DFT results

Te substituting for Sb in GaRbSbH (space group P3m1, trigonal) (1 in 9) was studied in DFT (r2SCAN) (remark: doubtful), where its ΔE$_{sub}$ equals 0.10 eV.
the LaN$_2$(110) surface (space group Fm$\bar{3}$m, cubic) (8.1 Å film) was studied in MS-PBEl (remark: doubtful: it includes the strain energy of another functional's geometry), where its E$_{surf}$ equals -2.09 J/m2.
YLaO$_3$ (space group R$\bar{3}$, rhombohedral) was studied in DFT (PBEsol), where its unit-cell parameter a equals 5.953 Å and its lattice parameter c equals 15.32 Å.
Within DFT (PBEsol), BiSbWO$_6$ (space group Cm, monoclinic) is found to have an average volume per atom of 13.5 Å3/atom.
Within HSE12s, the MgK$_2$H$_4$(100) surface (space group I4/mmm, tetragonal) (10.0 Å film) is found to have an ionization energy of 4.24 eV.
A neutral vacancy on the Co sublattice (next to 10 Co and 2 Rh) in Co$_8$Rh (space group I4/mmm, tetragonal) (27-atom cell, Rh-rich) was studied in DFT (PBEsol), where its E$_{form}$ equals 1.92 eV.
A neutral S interstitial in Mg2In3MnS8 (space group R-3m) (28-atom cell, from the pure elements) was studied in PET-OMat-S (machine-learned potential), where its E$_{form}$ equals 1.07 eV.
the β-Ca$_3$N$_2$(10$\bar{1}$0) surface (7.1 Å film) was studied in SCAN, where its conduction band minimum below the vacuum level equals 2.00 eV.
Within DFT (LDA), Zr$_2$Si (space group I4/mmm, tetragonal) is found to have an average DOS within approximately ±0.2 eV of the Fermi level of 0.580 states/eV per atom.
Zn substituting for Ag (6-fold site) in Ag$_5$Y (space group F$\bar{4}$3m, cubic) (1 in 20) was studied in DFT (r2SCAN), where its unit-cell parameter a equals 7.730 Å, its doped-site bond distance d$_{avg}$, averaged over the 6 nearest neighbours equals 2.653 Å and its ΔV$_{atom}$/V$_{atom}$ equals -0.982 %.
Co$_2$ScYMg$_3$ (space group C2/m, monoclinic) was studied in vdW-DF-C09, where its average DOS within approximately ±0.4 eV of the Fermi level equals 0.848 states/eV per atom.
LaSnO (space group P4/nmm) was studied in MACE-MPA-0 (machine-learned potential), where its formation enthalpy equals -2.31 eV/atom.
Neutral Cd on the Mg site (6-fold site) in ordered Mg$_{1.5}$Cd$_{0.5}$SnO$_4$ (space group Imm2, orthorhombic) (28-atom cell) was studied in hybrid DFT (HSE06), where its theoretical largest E$_g$ near the Fermi energy equals 2.926 eV and its theoretical E$_{gap}$ (HOMO-LUMO) equals 2.926 eV.
Within hybrid DFT (HSE06), the AuPt$_2$Sr$_6$(11$\bar{2}$0) surface (space group P$\bar{3}$1m, trigonal) (3.7 Å film) is found to have an E$_{vac}$ − E$_F$ of 2.58 eV.
Within BEEF-vdW, ScY$_5$N$_6$ (space group C2/m, monoclinic) (remark: doubtful: the gap is so narrow that the bands may be inverted) is found to have a CBM effective mass of 0.17 m_0.
Within hybrid DFT (HSE06), SnCu$_2$BaSe$_4$ (space group Ama2, orthorhombic) is found to have a theoretical largest E$_g$ near the Fermi energy of 1.688 eV and a theoretical E$_{gap}$ (HOMO-LUMO) of 1.688 eV. As measured, SnCu2BaSe4 (Ama2) has a band gap of 1.72 eV (powder).
W$_3$TaS$_4$Se$_4$ (space group Cm, monoclinic) was studied in MS2 (remark: doubtful: it includes the strain energy of another functional's geometry), where its formation enthalpy equals -0.75 eV/atom.
Within DFT (PBEsol), ordered Sn$_3$Te$_{0.5}$Se$_{1.5}$S$_2$ (space group P1, triclinic) is found to have an average volume per atom of 26.7 Å3/atom.
Within hybrid DFT (HSE06), the PbLaSbO$_6$(11$\bar{2}$0) surface (space group P312, trigonal) (10.9 Å film) is found to have an ionization energy of 7.84 eV.
Within hybrid DFT (HSE06), S substituting for Se in ordered ZrSiTe$_{0.5}$Se$_{0.5}$ (space group P4mm, tetragonal) (12.5% S) is found to have an average DOS within approximately ±0.4 eV of the Fermi level of 0.133 states/eV per atom.
Within DFT (r2SCAN), a neutral He interstitial in fcc Rh (27-atom cell) is found to have a maximum host-atom displacement of 0.136 Å.
The (100) surface of TlHfSe2Cl (space group P21/m) (8.2 Å film) was studied in HSE12 (remark: doubtful: it includes the strain energy of another functional's geometry), where its E$_{surf}$ equals 0.11 J/m2.
Within DFT (r2SCAN), a neutral P-on-Ru antisite defect in tetragonal europium ruthenium phosphide EuRu₂P₂ (space group I4/mmm, no. 139) (25-atom simulation cell) is found to have an average DOS within approximately ±0.4 eV of the Fermi level of 0.966 states/eV per atom, a spin polarization near E$_F$ of 61.80 %, a net magnetic moment of the simulation cell (spin only) of 34.04 Bohr magnetons and a highest spin magnetic moment among all atomic sites of 6.411 Bohr magnetons.
A (100)-oriented slab of PdNb (about 9 Å thick (on the ordered crystal's own axes), with Ta for the outermost Nb) was studied in DFT (r2SCAN), where its E$_{vac}$ − E$_F$ equals 4.57 eV.
the Au$_3$Hf$_2$(100) surface (space group P4/nmm, tetragonal) (3.5 Å film) was studied in r²SCAN+SOC, where its E$_{vac}$ − E$_F$ equals 4.15 eV.
Within HSE06@PBE, wurtzite MgSe is found to have a theoretical largest E$_g$ near the Fermi energy of 3.642 eV and a theoretical E$_{gap}$ (HOMO-LUMO) of 3.642 eV. In the lab, MgSe (zincblende, F-43m) shows a band gap of 4.0 eV.
Within DFT (r2SCAN), Ta$_2$ScLuO$_8$ (space group P2, monoclinic) is found to have a unit-cell parameter a of 4.919 Å, a b-axis length of 5.714 Å, a lattice parameter c of 5.180 Å, a calculated density of 8.103 g/cm3, a nearest-neighbor distance averaged over all atoms of 1.966 Å and a cell angle beta (conventional cell) of 92.49 deg.
Within DFT (r2SCAN), NiRh$_2$Ta (space group I4/mmm, tetragonal) is found to have an average DOS within approximately ±0.4 eV of the Fermi level of 0.980 states/eV per atom.
Within DFT (r2SCAN), In$_2$Pt$_4$HfSc (space group P$\bar{6}$m2, hexagonal) is found to have a unit-cell parameter a of 4.471 Å and a lattice parameter c of 8.591 Å.
A neutral vacancy on the La sublattice (site 1 of 2) in Sn$_5$La$_8$Te (space group I$\bar{4}$, tetragonal) (28-atom cell, from the pure elements) was studied in PET-OMAD-S (machine-learned potential), where its E$_{form}$ equals 1.94 eV.
Ni substituting for Rh (next to 4 Rh, 8 Ti and 2 V) in Rh$_5$VTi$_6$ (space group C2/m, monoclinic) (1 in 15) was studied in hybrid DFT (HSE06) (remark: doubtful: the cell isn't fully relaxed), where its ΔE$_{sub}$ equals 1.41 eV.
Ge substituting for As (next to 4 Ga) in ordered In$_{0.375}$Ga$_{0.625}$As (space group Fmm2, orthorhombic) (1 in 16) was studied in hybrid DFT (HSE06), where its theoretical largest E$_g$ near the Fermi energy equals 0.602 eV and its theoretical E$_{gap}$ (HOMO-LUMO) equals 0.000 eV.